Computed values

- ZrNb3Pt8 (space group Immm): AM05 (remark: doubtful: it includes the strain energy of another functional's geometry) formation energy per atom -0.75 eV/atom
- F6InSb (space group #12), +3% strain along the [100] axis, no transverse cell relaxation: DFT-PBEsol (remark: doubtful) effective mass of electrons 0.52 m₀
- C34H26 (space group P-1), at 1 GPa: HSE06+D3(BJ) theoretical band gap 2.21 eV
- In3B3N4Sb2 (space group Amm2): rev-vdW-DF2 mean atomic volume 18.2 Å3/atom
- ordered AlP0.5As0.5 (space group #164): DFT (r2SCAN) cell length a 3.663 Å, unit-cell edge length c 23.38 Å, crystal density 3.910 g cm⁻³, mean nearest-neighbour distance 2.560 Å
- Al4GaSiY2 (space group #38), (001) plane strained biaxially by +1.5%: DFT (r2SCAN) cell length a 4.622 Å, unit-cell edge length b 6.200 Å, unit-cell edge length c 10.76 Å, crystal density 4.130 g cm⁻³, mean nearest-neighbour distance 2.748 Å, shortest bond length from Al to its first coordination sphere 2.593 Å
- CoRu3Si5W (space group #99), +2.4% biaxial strain parallel to (001), zero out-of-plane strain: r2SCAN+rVV10 DOS within ~0.2 eV of EF 0.461 states/eV per atom, E_strain 24.49 meV/atom, mean biaxial stress (tension positive) 12.85 GPa
- Cu4InSbSn2 (space group #25): DFT (r2SCAN) formation energy per atom 0.08 eV/atom
- KBaP (space group F-43m), +2.4% biaxial strain in the (110) plane: hybrid DFT (HSE06) theoretical band gap 1.67 eV
- Ti3CoPt2Si3 (space group P3m1): DFT-PBEsol mean atomic volume 16.0 Å3/atom
- C3N3V2W4 (space group #156): hybrid DFT (HSE06) theoretical band gap 0.00 eV
- Co2NiCu2 (space group C2/m), +1% uniaxial strain along [010]: optPBE-vdW magnetic moment 0.72 μ_B/atom
- MnNi3 (space group #139): DFT (r2SCAN) mean atomic volume 11.2 Å3/atom [experiment: MnNi3 (Pm-3m): volume 11.60 Å³/atom (diffraction)]
- InMo3O9 (space group #183), +3.6% uniaxial strain parallel to [0001]: hybrid DFT (HSE06) magnetic moment 0.08 μ_B/atom
- AlCuSiTe4 (space group #82): rSCAN (remark: doubtful: it includes the strain energy of another functional's geometry) formation energy per atom -0.28 eV/atom
- Ag6CaLa2 (space group #191), -2.4% uniaxial strain parallel to [11-20]: OFR2 DOS within ~0.2 eV of EF 0.712 states/eV per atom
- AlIn2PdRh2Zr3 (space group #38), (001) plane strained biaxially by -2%: hybrid DFT (HSE06) (remark: doubtful) E_strain 9.329 meV/atom
- Z phase (CrNTa): DFT-PBEsol formation energy per atom -0.91 eV/atom
- TaMoRuNi5 (space group Pmm2): SevenNet-0 (machine-learned potential) formation energy per atom -0.21 eV/atom
- Ga4Al4TeSe7 (space group P3m1), -1.5% biaxial strain in the (0001) plane: r2SCAN+D3(BJ) effective mass of electrons 0.61 m₀
- InB4N2As3 (space group R3m): r2SCAN+rVV10 crystal density 5.459 g cm⁻³, mean nearest-neighbour distance 1.871 Å, cell length a 2.999 Å, unit-cell edge length c 48.13 Å, d_avg (As site to first-shell neighbours) 1.968 Å
- Cu3Au-type Ni3Sn, (001) plane strained biaxially by -0.5%: OFR2 (remark: doubtful: the average over energy may be far from the value at the Fermi level itself, and can even change the other way) DOS within ~0.2 eV of EF 0.679 states/eV per atom
- ScCu2TaO6 (space group R3): PBEsol+DMFT maximum dynamically screened moment of a d shell in the paramagnetic state 0.913 Bohr magnetons, largest instantaneous d-shell magnetic moment 0.968 Bohr magnetons
- Au2LiMgSc8Zn4 (space group #10): PET-OMat-S (machine-learned potential) formation energy per atom -0.39 eV/atom